Computed values

## MoWAs2Br2 (P3m1)
HSE06+D3(BJ) results
calculated widest gap near the Fermi level: 1.060 eV
calculated gap between filled and empty levels: 1.060 eV

## CaGeO3 (R-3)
DFT-HSE06 results
calculated widest gap near the Fermi level: 5.726 eV
calculated gap between filled and empty levels: 5.726 eV

## ε-VPO5 (Cc)
B3LYP results
calculated widest gap near the Fermi level: 3.484 eV
calculated gap between filled and empty levels: 3.484 eV

## Sr2NiWO6 (I4/m), Zn substituting for Ni, 1 in 4
optB88-vdW results
calculated widest gap near the Fermi level: 0.914 eV
calculated gap between filled and empty levels: 0.914 eV
observed: undoped Sr2NiWO6 (I4/m): band gap 3.17 eV (powder, diffuse reflectance)

## In5Ga2P6As (R3m), neutral P interstitial, 42-atom cell
DFT-HSE06 results
calculated widest gap near the Fermi level: 0.335 eV
calculated gap between filled and empty levels: 0.000 eV

## AgRbSiF6 (P312)
DFT-HSE06 results
calculated widest gap near the Fermi level: 5.372 eV
calculated gap between filled and empty levels: 5.372 eV

## rock-salt SnSe (Fm-3m)
HSE12 results
remark: doubtful: the k-points may have missed a band edge, or a crossing of bands
calculated widest gap near the Fermi level: 0.290 eV
calculated gap between filled and empty levels: 0.290 eV
observed: SnSe (phase not stated): band gap 0.9 eV (indirect, bulk)

## johachidolite AlCaB3O7, neutral missing Al atom (v(Al)), cell size N_atoms = 48
DSH results
calculated widest gap near the Fermi level: 3.605 eV
calculated gap between filled and empty levels: 0.000 eV
net spin moment of the cell: 3 μB
largest spin moment on one atom: 0.663 μB

## ZnS (P3m1)
DFT-HSE06 results
calculated widest gap near the Fermi level: 3.433 eV
calculated gap between filled and empty levels: 3.433 eV
observed: ZnS (cubic, F-43m): band gap 3.8 eV (single crystal)

## Al4Ga3As7 (R3)
DFT-r2SCAN results
calculated widest gap near the Fermi level: 1.793 eV
calculated gap between filled and empty levels: 1.793 eV

## spinel Rh2CdO4, neutral missing Rh atom (v(Rh)), cell size N_atoms = 28
DFT-PBEsol results
remark: doubtful: the moment doesn't fit the electron count, so bands are partly filled on this k-mesh
calculated widest gap near the Fermi level: 0.239 eV
calculated gap between filled and empty levels: 0.000 eV

## wolframite-type NbScO4 (P2/c), substitutional Na on the Nb site (Na(Nb)), 1/4 substitution
DFT-PBEsol results
calculated widest gap near the Fermi level: 2.846 eV
calculated gap between filled and empty levels: 0.037 eV
observed: undoped NbScO4 (monoclinic wolframite-type, P2/c): band gap 4.8 eV (powder, UV-vis diffuse reflectance)

## Mg3Cd3S4Te2 (P3m1), neutral Cd vacancy (next to 3 S and 1 Te), 48-atom cell
DFT-HSE06 results
calculated widest gap near the Fermi level: 1.143 eV
calculated gap between filled and empty levels: 0.000 eV

## ZrBaO3 (Imma), substitutional K on the Ba site (K(Ba)), 1/8 substitution
DFT-r2SCAN results
calculated widest gap near the Fermi level: 3.885 eV
calculated gap between filled and empty levels: 0.000 eV
observed: undoped ZrBaO3 (cubic perovskite, Pm-3m): band gap 5.3 eV

## H6CdI2C2N2O2 (P-1), neutral Ar interstitial, 30-atom cell
RS-DDH results
calculated widest gap near the Fermi level: 5.215 eV
calculated gap between filled and empty levels: 5.215 eV

## Zr2FePtSb2 (I-42d), neutral Fe interstitial, 24-atom cell
SCAN results
calculated widest gap near the Fermi level: 0.568 eV
calculated gap between filled and empty levels: 0.568 eV

## HgCd7S2Se6 (P3m1)
DFT-HSE06 results
calculated widest gap near the Fermi level: 1.469 eV
calculated gap between filled and empty levels: 1.469 eV

## SnSiGe2 (Pm), neutral Sn on the Ge site (Sn(Ge)) (next to 3 Ge and 1 Sn), cell size N_atoms = 32
LC-ωPBE results
calculated widest gap near the Fermi level: 4.106 eV
calculated gap between filled and empty levels: 4.106 eV

## breyite (CaSiO3) (P-1), S substituting for O (site 1 of 9), 1 in 36
DFT (LDA) results
calculated widest gap near the Fermi level: 4.016 eV
calculated gap between filled and empty levels: 4.016 eV

## Al2InScN4 (P3m1), neutral Li in an interstitial position (Li(i)), cell size N_atoms = 32
HSEsol results
calculated widest gap near the Fermi level: 2.463 eV
calculated gap between filled and empty levels: 0.000 eV

## Zn2Cd3MgO6 (Pm)
r2SCAN+rVV10 results
calculated widest gap near the Fermi level: 0.589 eV
calculated gap between filled and empty levels: 0.589 eV

## Ge3Si5 (I-42m)
optB88-vdW results
calculated widest gap near the Fermi level: 0.563 eV
calculated gap between filled and empty levels: 0.563 eV

## Zn3Cs2S4 (Ibam)
DD-r2SCANH results
calculated widest gap near the Fermi level: 4.959 eV
calculated gap between filled and empty levels: 4.959 eV

## GaAl6As7 (I-4m2)
DFT-PBEsol results
calculated widest gap near the Fermi level: 1.318 eV
calculated gap between filled and empty levels: 1.318 eV